{"formula": "AgPdH₃", "sg": "#194", "xc": "MACE-MPA-0 (machine-learned potential)", "atomic volume [Å³ per atom]": 9.9}
{"formula": "La₂Ge₂Se", "sg": "#166", "case": "under 6 GPa", "xc": "DFT-PBEsol", "atomic volume [Å³ per atom]": 23.2}
{"formula": "BaNbP₂O₈", "sg": "#12", "case": "+2.25% axial strain in the [100] direction", "xc": "DFT (r2SCAN)", "atomic volume [Å³ per atom]": 14.8}
{"formula": "CuGeP₂", "sg": "#122", "case": "(001) in-plane biaxial strain of -1%", "xc": "DFT-PBEsol", "atomic volume [Å³ per atom]": 18.2}
{"formula": "Sc₃In₃Ga₂N₈", "sg": "#10", "case": "(010) in-plane biaxial strain of -2.4%", "xc": "DFT (r2SCAN)", "atomic volume [Å³ per atom]": 11.0}
{"formula": "Hf3ZrC2N2", "sg": "P-6m2", "xc": "r2SCAN+rVV10", "atomic volume [Å³ per atom]": 12.1}
{"formula": "Na2MnSnS4", "sg": "I-4", "xc": "hybrid DFT (HSE06)", "atomic volume [Å³ per atom]": 26.0}
{"formula": "Na₂Pd₃O₄", "sg": "#71", "case": "-2% axial strain in the [001] direction", "xc": "hybrid DFT (HSE06)", "atomic volume [Å³ per atom]": 12.0}
{"formula": "NaBaLaWO₆", "sg": "#216", "xc": "BLYP", "atomic volume [Å³ per atom]": 16.5}
{"formula": "MgIn₂GeN₄", "sg": "#121", "case": "(100) in-plane biaxial strain of -1%", "xc": "MS1", "atomic volume [Å³ per atom]": 13.6}
{"formula": "ordered Ga₀.₅Al₀.₅N", "sg": "#166", "case": "under 3 GPa", "xc": "DFT-PBEsol", "atomic volume [Å³ per atom]": 8.7}
{"formula": "NbNi₃", "sg": "#69", "lab value": "NbNi3 (Pmmn): volume 12.32 Å³/atom (diffraction)", "xc": "MACE-MPA-0 (machine-learned potential)", "atomic volume [Å³ per atom]": 12.6}
{"formula": "Cd5ZnTe6", "sg": "P3m1", "xc": "DFT-PBEsol", "atomic volume [Å³ per atom]": 33.1}
{"formula": "Hg₂Zn₃S₄Se", "sg": "#160", "xc": "Stillinger-Weber (force field)", "atomic volume [Å³ per atom]": 22.3}
{"formula": "MgZr₃", "sg": "#63", "xc": "optB88-vdW", "atomic volume [Å³ per atom]": 22.6}
{"formula": "MgAg₂Al₂", "sg": "#12", "case": "under 4.5 GPa", "xc": "EAM (force field)", "remark": "doubtful: it relaxed to a cell whose proportions differ from the given one's by over 8%", "atomic volume [Å³ per atom]": 17.5}
{"formula": "Fr₂Mn₂BrCl₅", "sg": "#38", "xc": "r2SCAN+rVV10", "remark": "not the ground state", "atomic volume [Å³ per atom]": 29.3}
{"formula": "Ca₈N₂P₂TeSe", "sg": "#38", "xc": "DFT-PBEsol", "atomic volume [Å³ per atom]": 22.8}
{"formula": "1T-PdS2", "sg": "P-3m1", "lab value": "PdS2 (Pbca): volume 18.99 Å³/atom (diffraction)", "xc": "r2SCAN+D3(BJ)", "atomic volume [Å³ per atom]": 17.3}
{"formula": "GaAl₂N₃", "sg": "#139", "xc": "PET-OMat-S (machine-learned potential)", "atomic volume [Å³ per atom]": 8.9}
{"formula": "LaZrBi", "sg": "#129", "xc": "vdW-DF2", "atomic volume [Å³ per atom]": 32.0}
{"formula": "Au₇Si", "sg": "#225", "xc": "MACE-MPA-0 (machine-learned potential)", "atomic volume [Å³ per atom]": 17.9}
{"formula": "Y2TeSe", "sg": "R3m", "case": "-0.75% uniaxial strain along [11-20]", "xc": "PET-OMat-S (machine-learned potential)", "atomic volume [Å³ per atom]": 26.6}
{"formula": "La₄Au₂Zn₅Ag", "sg": "#42", "xc": "MACE-MPA-0 (machine-learned potential)", "atomic volume [Å³ per atom]": 23.8}
{"formula": "LuZrTaO₆", "sg": "#102", "xc": "DFT (r2SCAN)", "atomic volume [Å³ per atom]": 12.8}
{"formula": "Cu2CdGeSeTe3", "sg": "Cm", "case": "+1.5% biaxial strain in the (001) plane", "xc": "MACE-MPA-0 (machine-learned potential)", "atomic volume [Å³ per atom]": 28.6}
{"formula": "NaCoO2", "sg": "P4/nmm", "xc": "hybrid DFT (HSE06)", "remark": "not the ground state", "atomic volume [Å³ per atom]": 12.7}
{"formula": "rhombohedral BaTiO₃", "case": "-0.8% axial strain in the [11̄00] direction", "lab value": "unstrained BaTiO3 (R3m): volume 12.84 Å³/atom (diffraction)", "xc": "DFT (r2SCAN)", "atomic volume [Å³ per atom]": 13.0}
{"formula": "RbKZnO₂", "sg": "#107", "xc": "DFT-PBEsol", "atomic volume [Å³ per atom]": 21.3}
{"formula": "Cd₄Zn₃S₅Te₂", "sg": "#160", "xc": "DFT (r2SCAN)", "atomic volume [Å³ per atom]": 25.3}
{"formula": "MnCoS2", "sg": "P-4m2", "xc": "rVV10", "atomic volume [Å³ per atom]": 16.6}
{"formula": "ε-Bi₂O₃", "case": "(100) in-plane biaxial strain of -1.5%", "lab value": "unstrained Bi2O3 (Pccn): volume 17.62 Å³/atom (293 K, diffraction)", "xc": "DFT-PBEsol", "atomic volume [Å³ per atom]": 17.4}